Calculated properties

## VSnYS5 (space group Pbam)
r²SCAN+rVV10 results
V/N: 21 Å³/atom

## Ca2BaO3 (space group P3)
r²SCAN results
V/N: 17 Å³/atom

## Ta2Hf2MgC2 (space group P63/mmc)
r²SCAN results
V/N: 16 Å³/atom

## La3TiO6 (space group P21/m)
r²SCAN+U results
V/N: 15 Å³/atom

## B2CO (space group Pm)
r²SCAN results
V/N: 7 Å³/atom

## cotunnite-type ZrO2 (space group Pnma)
r²SCAN results
V/N: 10 Å³/atom
measured: ZrO2 (P21/c): volume = 11.70 Å³/atom (diffraction)

## NiTi3Y2 (space group R-3m)
r²SCAN results
V/N: 20 Å³/atom

## NiLuO2 (space group C2/m)
r²SCAN+U results
V/N: 15 Å³/atom

## MoTaRhO7 (space group P-1)
r²SCAN+rVV10 results
V/N: 11 Å³/atom

## HfGaF7 (space group P21/c)
r²SCAN+rVV10 results
V/N: 12 Å³/atom

## PtY2P2S (space group P-1)
r²SCAN+rVV10 results
V/N: 20 Å³/atom

## Mn3Mo9C4 (space group P63/mmc)
r²SCAN results
V/N: 13 Å³/atom

## WNb7Ti2Se16 (space group P-6m2)
r²SCAN+rVV10 results
V/N: 21 Å³/atom

## Ni2SeS (space group P-4)
r²SCAN+rVV10 results
V/N: 16 Å³/atom

## FeCuO2 (space group I-4m2)
HSE06 results
V/N: 14 Å³/atom
measured: FeCuO2 (R-3m): volume = 11.41 Å³/atom (diffraction)

## TbH3 (space group P213)
r²SCAN results
V/N: 9 Å³/atom

## Bi2IrTe5 (space group R-3m)
r²SCAN+rVV10 results
V/N: 30 Å³/atom

## InGeSb (space group P63mc)
r²SCAN+rVV10 results
V/N: 26 Å³/atom

## Al4Ga2FeLa (space group P4/mmm)
PBEsol results
V/N: 18 Å³/atom

## Mn2CoIrSi2 (space group Pmn21)
r²SCAN results
V/N: 13 Å³/atom

## LiYCu2As2 (space group P-3m1)
r²SCAN+U results
V/N: 16 Å³/atom

## PdTl2Te2 (space group Immm)
r²SCAN+rVV10 results
V/N: 30 Å³/atom

## Co5Cu2O8 (space group P-3m1)
r²SCAN+U results
V/N: 10 Å³/atom

## HfInAuO5 (space group P21)
r²SCAN results
V/N: 13 Å³/atom

## Hg2Ag2GeO5 (space group C2)
r²SCAN+rVV10 results
V/N: 15 Å³/atom

## Ga3S4 (space group P1)
r²SCAN+rVV10 results
V/N: 22 Å³/atom

## Bi4Te5 (space group P-3m1)
r²SCAN+rVV10 results
V/N: 34 Å³/atom

## GdB2C (space group P42/mbc)
r²SCAN results
V/N: 11 Å³/atom

## PdNi3Cr3 (space group I4/mmm)
r²SCAN results
V/N: 12 Å³/atom

## Ni2ZrS4 (space group P21/m)
r²SCAN+rVV10 results
V/N: 16 Å³/atom

## Ga3SbAs2 (space group C2)
r²SCAN+rVV10 results
V/N: 24 Å³/atom

## GaLaCa3Sb4 (space group P21/c)
r²SCAN+rVV10 results
V/N: 31 Å³/atom